Q: What does revPBE give for B1 FeO (remark: in its own antiferromagnetic order)?
A: The magnetic moment is 0.0 Bohr magnetons per atom.

Task: estimate the MS2 result for tetragonal Na3SbS4 (space group P-421c) (remark: without LO-TO splitting).
Answer: ω_max(Γ) 392 cm-1

Task: estimate the PET-OMat (a learned potential that was trained on PBE), at its own relaxed structure and not DFT's result for sigma-phase Ta₂Al.
Answer: heat of formation -0.2 eV/atom
Experiment gives it a formation enthalpy of -34.2 kJ/mol (298 K, Knudsen effusion mass spectrometry).

Task: estimate the DFT (PBE) result for Na2MnGe2Se6 (space group I4/mcm).
Answer: cell length a 7.967 Å and c lattice constant 19.173 Å
In experiments on it, a = 7.772, c = 19.077 Å (153 K, diffraction).

Task: estimate the DFT (PBEsol) result for CrB-type ScSi (space group Cmcm).
Answer: heat of formation -0.9 eV/atom

Q: What does hybrid DFT (HSE06) give for BiCu₃O₂(SeO₃)₂Cl francisite (r²SCAN-relaxed geometry) (remark: on the structure from r²SCAN)?
A: The high-frequency dielectric constant is 3.92.

Q: What does DD-RSH-CAM with spin-orbit coupling give for monoclinic Bi₂Hg₃S₂Cl₈ (space group C2/m, #12) (at the r2SCAN+rVV10 geometry)?
A: The computed VBM–CBM gap is 4.2 eV.
When it is measured, the band gap is 3.26 eV (optical measurement).

Q: What does rev-vdW-DF2 give for rock-salt CaO (space group Fm-3m)?
A: The C33 is 225 GPa, the C44 is 77.0 GPa and the C66 is 77.0 GPa.
When CaO (Fm-3m) is measured, the C44 is 80.03 GPa (single crystal, 300 K, resonant ultrasound spectroscopy).

Q: What does PBEsol with ACBN0's U's give for calciotantite (CaTa₄O₁₁) (r²SCAN-relaxed geometry)?
A: The computed VBM–CBM gap is 5.2 eV.
Measurements on CaTa4O11 (P6322) find a band gap of 4.5 eV (optical transmission).

Q: What does DFT (PBE) give for CuAl₂O₄ spinel?
A: The cell length a is 8.166 Å.
In the lab, CuAl2O4 (Fd-3m) shows a = 8.086 Å (partly inverse spinel, inversion parameter 0.20).

Q: What does HSEsol give for Nb5Ge3 (space group I4/mcm)?
A: The volume is 16 A^3/atom.

Q: What does revPBE+D3 give for W18O49 (space group P2/m)?
A: The volume is 13 A^3/atom.
Experiment gives W18O49 (P2/m) a volume of 13.16 Å³/atom (diffraction).

Q: What does DFT (r2SCAN) give for orthorhombic CoP?
A: The bulk modulus K is 200 GPa.

Q: What does RPBE give for orthorhombic Cs₂ZnGe₃Se₈ (space group P2₁2₁2₁, #19) (remark: it relaxed far from the starting structure)?
A: The volume is 39 A^3/atom.
As measured, it has a volume of 30.14 Å³/atom (293 K, diffraction).

Task: estimate the hybrid DFT (HSE06) result for orthorhombic CsTmZnTe₃ (space group Cmcm, #63) (at the r2SCAN+rVV10 geometry) (remark: 4f levels left out).
Answer: computed VBM–CBM gap 2.1 eV

Q: What does SCAN give for titanite-type CaSi2O5 (space group C2/c)?
A: The volume is 10 A^3/atom.
In the lab, it shows a volume of 10.00 Å³/atom (diffraction).

Q: What does r²SCAN+D4 give for orthorhombic VOCl (space group Pmmn, #59)?
A: The volume is 16 A^3/atom.
When it is measured, the volume is 16.44 Å³/atom (diffraction).

Task: estimate the r²SCAN, corrected for spin-orbit coupling result for Cs₂AgBiCl₆ double perovskite (space group Fm-3m, #225).
Answer: computed VBM–CBM gap 1.8 eV
In the lab, it shows a band gap of 2.77 eV (double perovskite).

Task: estimate the DFT (PBEsol) result for phenakite (Be₂SiO₄).
Answer: bulk modulus K 182 GPa
Experimentally, it has a bulk modulus of 212.8 GPa (phenacite, single crystal, 298 K, adiabatic).

Task: estimate the BLYP result for GdAs (space group Fm-3m).
Answer: spin contribution to the Gd magnetic moment 6.91 μ_B

Task: estimate the PBE+D3 result for monazite CePO₄.
Answer: spin contribution to the Ce magnetic moment 0.94 μ_B

Q: What does r²SCAN0 give for monoclinic KInSe₂ (space group C2/c, #15) (at the r2SCAN+rVV10 geometry)?
A: The computed lowest direct bandgap is 3.48 eV.
In experiments on KInSe2 (C2/c), the band gap is 2.71 eV (film, UV/visible spectroscopy).

Task: estimate the BLYP result for trigonal EuCd₂P₂ (space group P-3m1, #164).
Answer: cell length a 4.453 Å and c lattice constant 7.311 Å
Measurements on it find a = 4.325, c = 7.177 Å (trigonal CaAl2Si2-type, 298 K, XRD).

Q: What does DFT (PBEsol) give for elpasolite Cs₂NaBiCl₆?
A: The volume is 32 A^3/atom.
In experiments on it, the volume is 31.87 Å³/atom (298 K, diffraction).